With DFT-LDA, we obtain for the (0 0 1) facet of cubic IrPTe (space group P2$_{1}$3) (12.0 Å film) an ionization potential of 5.16 eV.
Calculations on the (10$\bar{1}$0) facet of hexagonal Os$_{2}$U (space group P6$_{3}$/mmc) (9.3 Å film) with BEEF-vdW (remark: doubtful: it includes the strain energy of another functional's geometry) yield a surface energy σ of 2.58 J/m2.
With DFT (r2SCAN), we obtain for the (11$\bar{2}$0) facet of hexagonal Ni$_{4}$CaBaGe$_{2}$ (space group P$\bar{6}$m2) (8.1 Å film) a mean nearest-neighbor separation of 2.491 Å, a separation of the film's two opposite outermost atomic planes of 7.521 Å and a shortest nearest-neighbor distance of 2.321 Å.
With DFT (PBEsol), we obtain for a neutral O vacancy (site 2 of 5) in BaUSi2O8 (space group Cmcm) (24-atom cell) a total magnetic moment per cell of 2 Bohr magnetons.
With BLYP, we obtain for the (001) surface of Mn2Pd3 (space group I4/mmm) (15.5 Å film) (remark: not the ground state) a net magnetic moment μ of 1.79 μB/atom.
With DFT (r2SCAN), we obtain for cubic La$_{4}$Ge$_{3}$ (space group I$\bar{4}$3d) a lattice constant a of 9.396 Å. As measured, it has a = 9.354 Å (powder X-ray diffraction).
Calculations on tetragonal VZr$_{3}$HfN$_{5}$ (space group I4mm) with HISS (remark: not the ground state) yield a largest atomic spin magnetic moment of 2.223 Bohr magnetons.
Calculations on trigonal Zn$_{3}$HgCd$_{2}$Te$_{6}$ (space group P31m) with hybrid DFT (HSE06) yield a volume per atom of 32.1 Å³ per atom.
Calculations on a neutral Al-on-Lu antisite in Lu3AlO6 (space group R-3) (40-atom cell) with DSH yield a theoretical largest spacing between adjacent energy levels near the Fermi level of 7.365 eV and a theoretical energy gap between occupied and unoccupied states of 7.365 eV.
With DFT (PBEsol), we obtain for Sb substituting for S in Na2CoS2 (space group Ibam) (1 in 12) an electronic density of states near the Fermi level (within about 0.4 eV) of 0.644 states/eV per atom, a spin polarisation of the electronic states near the Fermi level of -30.51 %, a total magnetic moment per cell of 11.85 Bohr magnetons and a largest atomic spin magnetic moment of 2.050 Bohr magnetons.
Calculations on the (100) surface of BaSrCdPBi (space group Cmc21) (6.9 Å film) with r²SCAN+SOC (remark: doubtful: it includes the strain energy of another functional's geometry) yield a surface energy σ of 0.68 J/m2.
With HSE12, we obtain for the (010) surface of Al5NP3As (space group Imm2) (5.7 Å film) a theoretical energy band gap of 0.59 eV.
Calculations on Sr substituting for Ba in Ba2Au3SnSb4 (space group C222) (1 in 6) with SOGGA11 (remark: doubtful: it includes the strain energy of another functional's geometry) yield a ΔE$_{sub}$ of 0.47 eV.
Calculations on triclinic Nb$_{4}$Ni$_{2}$S$_{8}$Te$_{3}$Se (space group P1) with r²SCAN+D3(BJ) yield a density of 5.335 g/cm³, a mean nearest-neighbor separation of 2.374 Å, a lattice constant a of 6.537 Å, a cell parameter along the b axis of 6.685 Å, a c-axis length of 9.258 Å and an average nearest-neighbor distance around Se (CN = 3) of 2.523 Å.
With DFT (r2SCAN), we obtain for a lead dopant on a gold site (PbAu) in monoclinic Au$_{4}$Ti (space group C2/m) (1 in 24) an electronic density of states near the Fermi level (within about 0.4 eV) of 0.691 states/eV per atom.
With DFT (PBEsol), we obtain for a neutral In vacancy (13-fold site) in In2Al (space group Fddd) (36-atom cell) an electronic density of states near the Fermi level (within about 0.4 eV) of 0.455 states/eV per atom.
With DFT (PBEsol), we obtain for orthorhombic FeTaSi (space group Pnma) an electronic density of states near the Fermi level (within about 0.4 eV) of 0.729 states/eV per atom.
With HISS, we obtain for orthorhombic SnPb$_{4}$Se$_{2}$Te$_{3}$ (space group Imm2) a theoretical energy band gap of 0.82 eV.
With hybrid DFT (HSE06), we obtain for cubic SnRhRuY (space group F$\bar{4}$3m) a theoretical energy band gap of 0.00 eV.
With MACE-MPA-0+D3(BJ) (machine-learned potential), we obtain for monoclinic Bi$_{2}$Te$_{2}$O$_{7}$ (space group C2/m) a volume per atom of 16.0 Å³ per atom.
With DFT (PBEsol), we obtain for the (0 0 1) facet of orthorhombic CrCaO$_{3}$ (space group Pnma) (7.8 Å film) (remark: not the ground state) a net magnetic moment μ of 0.40 μB/atom.
With DFT (PBEsol), we obtain for the (11$\bar{2}$0) facet of hexagonal InZr$_{4}$GeN$_{2}$ (space group P$\bar{6}$m2) (4.9 Å film) a work function of 3.32 eV.
Calculations on a neutral vacant zinc site (VZn) in cubic ZnPdRhFe (space group F$\bar{4}$3m) (32-atom cell) with DFT (PBEsol) yield an electronic density of states near the Fermi level (within about 0.4 eV) of 0.705 states/eV per atom, a spin polarisation of the electronic states near the Fermi level of -69.54 %, a total magnetic moment per cell of 32.8 Bohr magnetons and a largest atomic spin magnetic moment of 3.250 Bohr magnetons.
With DFT (r2SCAN), we obtain for the (100) surface of NbCoP (space group Pnma) (12.1 Å film) an electronic density of states near the Fermi level (within about 0.2 eV) of 0.828 states/eV per atom.
Calculations on monoclinic SnSrBa$_{3}$S$_{5}$ (space group Cm) with DFT (r2SCAN) (remark: doubtful) yield an electron band mass of 0.30 m0.
Calculations on Ca substituting for Mo in MoAs2 (space group C2/m) (8.33% Ca) with DFT (r2SCAN) yield an electronic density of states near the Fermi level (within about 0.4 eV) of 0.365 states/eV per atom.
Calculations on Al substituting for Si in Cu2MnSiS4 (space group I-42m) (1 in 5) with vdW-DF2 yield a total magnetic moment per cell of 24 Bohr magnetons and a largest atomic spin magnetic moment of 4.135 Bohr magnetons.
With PET-OMat-S (machine-learned potential), we obtain for a silicon dopant on a boron site (SiB) (site 2 of 2) in monoclinic LuCa$_{4}$B$_{3}$O$_{10}$ (space group Cm) (1 in 6) a ΔE$_{sub}$ of 1.20 eV.
Calculations on an iron dopant on an aluminum site (FeAl) (site 1 of 2) in triclinic Al$_{3}$Ru$_{5}$Ti$_{2}$ (space group P$\bar{1}$) (1 in 9) with DFT (r2SCAN) yield a lattice constant a of 3.037 Å, a cell parameter along the b axis of 6.711 Å, a c-axis length of 6.722 Å, an average bond length at the dopant site (8 nearest neighbors) of 2.582 Å and a relative change in mean atomic volume of -0.190 %.
With r²SCAN+SOC, we obtain for the (101) surface of YCu4Zn2 (space group I4/mmm) (11.6 Å film) an electronic density of states near the Fermi level (within about 0.2 eV) of 0.489 states/eV per atom.
With hybrid DFT (HSE06), we obtain for orthorhombic NiRhNb (space group Amm2) (remark: doubtful: it includes the strain energy of another functional's geometry) a formation energy of -0.42 eV/atom.
Calculations on the (101) surface of CoNi4 (space group I4/m) (8.8 Å film) with DFT (PBEsol) yield an electronic density of states near the Fermi level (within about 0.2 eV) of 1.481 states/eV per atom, a spin polarisation of the electronic states near the Fermi level of -77.60 % and a largest atomic spin magnetic moment of 1.817 Bohr magnetons.